When Ge2 Hf1 Ni4 Sc2 Si2 [Immm] is calculated with r2SCAN meta-GGA, the mean energy of a set of vacancies is 2.06 eV.
We ran HSE06 hybrid DFT on cadmium aluminum sulfide (Cd$_5$Al$_4$S$_{11}$) [C2] and found that its calculated least direct gap is 3.27 eV.
When ordered GaSb$_{0.1}$P$_{0.9}$ [Cm] is calculated with r2SCAN+rVV10, the volume is 20.8 Å³/atom.
When Hf2 O2 S1 Se1 [P4mm] is calculated with r2SCAN+rVV10, the density is 9.88 g/cm³, the energy above competing phases is 64 meV/atom and the cohesive energy is 6.86 eV/atom.
We ran r2SCAN meta-GGA on the (103) surface of Hf2ZrC3 [Immm] and found that its adsorption energy of whole NH3 in r2SCAN is -0.89 eV.
When the (11-23) surface of O24 P6 Ti3 W1 [R3] is calculated with r2SCAN+U+rVV10 (remark: a learned potential puts a cut that couldn't be used 0.29 J/m² lower), the semilocal ionisation energy is 8.91 eV and the semilocal electron affinity is 5.88 eV.
When lanthanum copper antimonide (La$_3$Cu$_3$Sb$_4$) [I-43d] is calculated with HSE06 hybrid DFT, the calculated band gap is 0.53 eV.
We ran r2SCAN+D4 on Mo2 Si2 Te7 [P312] and found that its energy of formation is -0.19 eV/atom.
We ran r2SCAN meta-GGA on zirconium germanide (Zr$_2$Ge$_3$) [Immm] (no spin) and found that its volume is 18.6 Å³/atom.
When HgZn2BeTe4 [P-4m2] is calculated with r2SCAN+rVV10, the energy of formation is -0.39 eV/atom.
We ran r2SCANh on intermetallic ThAuIn [F-43m] and found that its volume is 27.2 Å³/atom.
We ran r2SCAN meta-GGA on K2Zn13Te14 [P-4m2] and found that its volume is 29.2 Å³/atom.
When potassium lanthanum hafnium oxide (KLaHf$_2$O$_6$) [P2$_1$/m] is calculated with HSE06 hybrid DFT, the energy of formation is -3.20 eV/atom.
When β-mercury(II) chromate is calculated with r2SCAN meta-GGA, the energy above competing phases is -20 meV/atom.
We ran r2SCAN+rVV10 on sodium pentafluoroorthotellurate [P4/n] and found that its volume is 14.3 Å³/atom.
We ran r2SCAN meta-GGA on the (100) surface of ordered CoGe$_{0.3}$Si$_{0.7}$ [P2$_1$] (remark: on (100), O next to Co and Ge, H to Co) and found that its energy of H2O's fragments side by side in r2SCAN is 0.08 eV.
When intermetallic Sm$_3$IrIn$_5$ [P321] is calculated with r2SCAN meta-GGA, the volume is 25.2 Å³/atom.
We ran G0W0 with spin-orbit coupling on ordered Mg$_{0.25}$Hg$_{0.5}$Cd$_{0.25}$Ge$_{0.5}$Si$_{0.5}$P$_2$ [P-4] and found that its calculated band gap is 2.01 eV.
We ran r2SCAN meta-GGA on Al5 Cs1 Ir8 Pt4 Sc9 Te2 [Pmmm] and found that its volume is 18.9 Å³/atom.
We ran r2SCAN meta-GGA on the (130) surface of Sr2MnCu2N [Cmmm] and found that its surface energy is 0.81 J/m2.
We ran r2SCAN meta-GGA on intermetallic Ni$_2$Sn$_5$ [I4/m] and found that its volume is 21.4 Å³/atom.
We ran r2SCAN meta-GGA on the (011) surface of intermetallic LiNi$_5$Sn$_3$ [Cmcm] (no spin) and found that its work function is 4.06 eV.
When a F-for-O substitution in Ba2 O9 Si2 Y2 [P2$_1$/c] is calculated with the study of a defect in HSE06 (on r2SCAN's structures), the dopant donor level below the conduction-band bottom, by HSE06 is 0.61 eV and the defect's deepest level by HSE06, from the nearer band edge is 0.61 eV.
We ran r2SCAN+rVV10 on cesium yttrium zirconium nitride (CsY$_2$Zr$_3$N$_6$) [P-3m1] and found that its bulk modulus is 159 GPa.
We ran r2SCAN meta-GGA on intermetallic Co$_{11}$Ga [P-3m1] and found that its largest atomic moment is 1.92 μB, its magnetisation is 1.69 T, its size of the spin polarisation at Fermi level is 61 % and its lead of parallel spins over the best other order is 19 meV per magnetic atom.
When the H interstitial in magnesium gallium nitride (MgGa$_2$N$_2$) [P3m1] is calculated with r2SCAN meta-GGA (remark: may include the filling of a band), the binding energy of one added H atom is -1.50 eV.
We ran optB86b-vdW on Li1 O2 Sb1 [C2/c] and found that its net moment is 0.00 μB/atom.
We ran RPBE on the (101) surface of intermetallic Fe$_4$Pt$_3$Au [I4/mmm] (slab: large) and found that its adsorption energy of O by RPBE is 0.13 eV.
When ordered Rb$_{0.5}$K$_{0.5}$CuTe [P2/m] is calculated with HSE06 with spin-orbit coupling, the excess of the least direct gap over the band gap by HSE06 with spin-orbit coupling is 0.00 eV and the narrowing of HSE06's band gap by spin-orbit coupling is 0.01 eV.
We ran DD-RSH-CAM with spin-orbit coupling on O14 P2 Sb3 Sc1 [R-3m] and found that its calculated excess of the least direct gap over the band gap by DD-RSH-CAM is 0.08 eV.
When Bi2Ga4O9 (Pbam) is measured, the band gap is 2.75 eV (powder). We ran r2SCANh on mullite-type Bi$_2$Ga$_4$O$_9$ and found that its calculated band gap is 4.19 eV.
We ran r2SCAN meta-GGA on the (102) surface of ordered KHf$_{0.75}$Ti$_{2.25}$N$_4$ [P4mm] and found that its surface energy is 1.26 J/m2.